Simulation summary

With r2SCAN+D3(BJ), we obtain for HfSnPtTe6 in P3m1 (at 1.5 GPa) an a-axis length of 4.024 angstrom, a lattice parameter c of 18.10 angstrom, a calculated density of 8.226 g/cm³, an average nearest-neighbor distance ⟨dNN⟩ of 2.827 angstrom, a smallest first-neighbour distance of platinum of 2.682 angstrom and a longest Pt bond length in the first coordination shell of 2.687 angstrom.
Calculations on Zr4Ir2Co in R-3m (-1% biaxial strain in the (0001) plane) with PBEsol yield an a-axis length of 4.490 angstrom, a lattice parameter c of 22.41 angstrom, a calculated density of 10.29 g/cm³, an average nearest-neighbor distance ⟨dNN⟩ of 2.751 angstrom, a smallest first-neighbour distance of iridium of 2.735 angstrom and a longest Ir bond length in the first coordination shell of 2.805 angstrom.
With PBEsol, we obtain for Ni₈Zn in I4/mmm (-2% uniaxial strain parallel to [110]) an a-axis length of 7.352 angstrom, a lattice parameter c of 3.514 angstrom, a calculated density of 9.357 g/cm³, an average nearest-neighbor distance ⟨dNN⟩ of 2.427 angstrom, a smallest first-neighbour distance of nickel of 2.420 angstrom and a longest Ni bond length in the first coordination shell of 2.503 angstrom.
Experiment gives unstrained BaAgBi (P63/mmc) a = 4.953, c = 9.146 Å. Calculations on BaAgBi in P6₃/mmc (-3% isotropic strain within the (112̄0) plane) with PBEsol yield an a-axis length of 4.835 angstrom, a lattice parameter c of 8.848 angstrom, a calculated density of 8.222 g/cm³, an average nearest-neighbor distance ⟨dNN⟩ of 3.027 angstrom, a smallest first-neighbour distance of barium of 3.498 angstrom and a longest Ba bond length in the first coordination shell of 3.635 angstrom.